Experiment gives undoped SiO2 (P42/mnm) an optical gap of 8.75 eV (single crystal, 290 K, optical absorption threshold). With HSE06, we obtain for Pd_Si in stishovite (SiO₂) (1 in 8) (remark: doubtful) a calculated widest DOS gap near the Fermi level EF of 3.069 eV.
With PBEsol0, we obtain for Ga_Zn (site 1 of 3) in Mg₃Zn₃S₅Se [P3m1] (1 in 12) a calculated widest DOS gap near the Fermi level EF of 1.903 eV and a calculated E_LUMO − E_HOMO of 0.000 eV.
With PBEsol, we obtain for neutral V_Mg in γ-MgH₂ (24-atom cell) a calculated widest DOS gap near the Fermi level EF of 2.829 eV and a calculated E_LUMO − E_HOMO of 2.829 eV.
With HSE06@PBE, we obtain for neutral Al_Ga in GaAl₃P₂As₂ [P1] (32-atom cell) a calculated widest DOS gap near the Fermi level EF of 2.111 eV and a calculated E_LUMO − E_HOMO of 2.111 eV.
With r²SCAN, we obtain for Zn substituting for P in Cs3P2Cl9 [P-3m1] (1 in 4) a calculated widest DOS gap near the Fermi level EF of 2.489 eV and a calculated E_LUMO − E_HOMO of 0.000 eV.
Experiment gives undoped Si3N4 (amorphous) a band gap of 5.0 eV (stoichiometric). With PBEsol, we obtain for C substituting for N (site 2 of 2) in β-Si3N4 [P63/m] (12.5% C) a calculated widest DOS gap near the Fermi level EF of 2.841 eV and a calculated E_LUMO − E_HOMO of 0.000 eV.
With LDA, we obtain for Ge_As (site 1 of 2) in Al₅PAs₂Sb₂ [P1] (1 in 6) a calculated widest DOS gap near the Fermi level EF of 0.833 eV and a calculated E_LUMO − E_HOMO of 0.000 eV.
As measured, Si0.5Ge0.5 (alloy, amorphous) has an optical gap of 1.45 eV (film, hydrogenated a-Si,Ge:H, about 50 at.% Ge, glow discharge, Tauc plot). Calculations on neutral Si_Ge in zincblende Si₀.₅Ge₀.₅ (32-atom cell) with GFN1-xTB (tight binding) yield a calculated widest DOS gap near the Fermi level EF of 0.319 eV and a calculated E_LUMO − E_HOMO of 0.319 eV.
Calculations on Mo substituting for Ta in TaNbO5 [Pm] (1 in 4) with revPBE yield a calculated widest DOS gap near the Fermi level EF of 1.386 eV and a calculated E_LUMO − E_HOMO of 0.000 eV.
With HSEsol, we obtain for MgCdZnO3 [P3m1] a calculated widest DOS gap near the Fermi level EF of 1.540 eV and a calculated E_LUMO − E_HOMO of 1.540 eV.
Experimentally, In0.5Al0.5N (alloy, wurtzite, P63mc) has an optical gap of 2.56 eV (film, sputtered on sapphire, degenerate n-type 10^20-10^21 cm-3, Burstein-Moss shifted). Calculations on ordered In₀.₅Al₀.₅N [P3m1] with PBE yield a calculated widest DOS gap near the Fermi level EF of 0.313 eV and a calculated E_LUMO − E_HOMO of 0.313 eV.
As measured, undoped InS (orthorhombic, Pnnm) has a band gap of 1.9 eV. Calculations on a neutral In vacancy in InS [C2/m] (under +1% of biaxial strain in the (001) plane, 36-atom cell) with r2SCAN+rVV10 yield a calculated widest DOS gap near the Fermi level EF of 0.892 eV and a calculated E_LUMO − E_HOMO of 0.000 eV.